First-principles data

r2SCAN gives TiCu3Al4 (P4/mmm) (on the lattice of TiCu3Zn4) an average DOS within approximately ±0.2 eV of the Fermi level of 0.557 states/eV per atom. PBEsol predicts that Ti2Pt2Ni2InAl (P-4m2) (at 3 GPa) has a wavenumber of the lowest-lying optical phonon at the Brillouin zone centre (negative if imaginary) of 69.19 1/cm. r2SCAN+D3(BJ)-ATM predicts that BaMgS2O8 (R-3) (+2.4% biaxial strain in the (10-10) plane, other dimensions held) has an orientationally averaged electronic relative permittivity ε_r,∞ of 2.575 and a long-wavelength index of refraction (isotropic average) of 1.605. SevenNet-l3i5 (machine-learned potential) gives Pd6CuNiZn4 (I4/mmm) a ΔH_f of -0.41 eV atom⁻¹. evGW0@PBEsol predicts that ScWN3 (Ama2) has a theoretical bandgap of 2.21 eV. PET-OMat-S (machine-learned potential) gives BeZn3S4 (R3m) a total energy with respect to the P-43m structure of 18.66 meV per atom. r2SCAN gives WAlS4 (Cmmm) a density of 4.926 g cm⁻³, a mean nearest-neighbour (NN) spacing of 2.352 angstrom, a unit-cell parameter a of 7.914 angstrom, a b-axis lattice constant of 8.429 angstrom, a c lattice constant of 3.427 angstrom and an average nearest-neighbor distance at the 3-coordinate S site of 2.393 angstrom. HSE06 gives Ag2GeTeO6 (R3) a wavenumber of the lowest-lying optical phonon at the Brillouin zone centre (negative if imaginary) of 77.40 1/cm. r2SCAN predicts that ordered ZrAs0.5P0.5 (R3m) (remark: doubtful) has a basal-plane ρ_e-ph at room temperature of 35.37 μΩ cm, a c-axis ρ_e-ph at room temperature of 102.3 μΩ cm, an electron-phonon mass enhancement parameter λ of 0.090 and an electronic MFP λ_e (T = 300 K) of 16.12 nm. In experiments on ScCl3 (R-3), the density is 2.39 g/cm³ (rhombohedral, 298 K, X-ray density) and a = 6.38, c = 17.78 Å (α-TiCl3 type, X-ray diffraction). r2SCAN+D3(BJ) predicts that scandium trichloride (ScCl3) (R-3) has a density of 2.441 g cm⁻³, a mean nearest-neighbour (NN) spacing of 2.487 angstrom, a unit-cell parameter a of 6.355 angstrom, a c lattice constant of 17.66 angstrom and an average distance between Cl and its 2 nearest neighbours of 2.487 angstrom. r2SCAN gives SrB2PtO6 (R-3) (at 8 GPa) an average volume per atom of 10.9 Å³/atom. PET-OMat-S+D3(BJ) (machine-learned potential) gives PSeCl (P3m1) a wavenumber of the lowest-lying optical phonon at the Brillouin zone centre (negative if imaginary) of 100.9 1/cm. LDA predicts that silicon ditelluride (SiTe2) (I-42d) (+1.6% uniaxial strain along [001]) (remark: doubtful: it relaxed to a cell whose proportions differ from the given one's by over 8%) has a theoretical bandgap of 0.44 eV. MACE-MPA-0+D3(BJ) (machine-learned potential) gives LaLuCu2O2Se2 (P4mm) (remark: without LO-TO splitting) a highest-frequency Γ mode without LO–TO splitting of 452 1/cm. HSE06 gives Ru3RhAl4 (Pmmm) an average DOS within approximately ±0.2 eV of the Fermi level of 0.467 states/eV per atom. r2SCAN gives HfVN2 (I41/amd) (remark: not the ground state) a magnetization M of 0.57 μB per atom. r2SCAN gives Ru2GaGe (Fm-3m) a wavenumber of the lowest-lying optical phonon at the Brillouin zone centre (negative if imaginary) of 172.6 1/cm. r2SCAN+rVV10 predicts that PtAl3 (Cmcm) has an average volume per atom of 14.8 Å³/atom. HSE06 predicts that La2Ir2Ni (Immm) (+4.5% biaxial strain in the (001) plane) (remark: without LO-TO splitting) has a highest-frequency Γ mode without LO–TO splitting of 189 1/cm. r2SCAN+D3(BJ) gives ordered Hf0.25Zr0.75Cl2 (R3m) a theoretical bandgap of 1.03 eV. HISS predicts that Pb2SnSe2Te (P-3m1) (+1.5% biaxial strain in the (10-10) plane) has a theoretical bandgap of 0.49 eV. In the lab, ZrGeO4 (I41/a) shows a bulk modulus of 238 GPa (high-pressure angle-dispersive powder X-ray diffraction). MACE-MPA-0 (machine-learned potential) predicts that ZrGeO4 (Cmmm) has a bulk modulus of 196 GPa. MACE-MPA-0 (machine-learned potential) gives TaVAl2 (P4/mmm) (remark: without LO-TO splitting) a highest-frequency Γ mode without LO–TO splitting of 297 1/cm. Experimentally, Cd2Y (P-3m1) has a volume of 24.09 Å³/atom (diffraction). MS2 gives Cd2Y (Fd-3m) an average volume per atom of 23.5 Å³/atom.